DFT results

GdPtHgAg [F-43m] by PET-OMat-S (machine-learned potential) → V/N 21.4 Å³ per atom
YAlO3 [I4/mcm, no. 140], at 16 GPa by PET-OMat-S (machine-learned potential) → V/N 9.6 Å³ per atom; vs lab value: YAlO3 (P63/mmc) at ambient pressure: volume 12.34 Å³/atom (diffraction)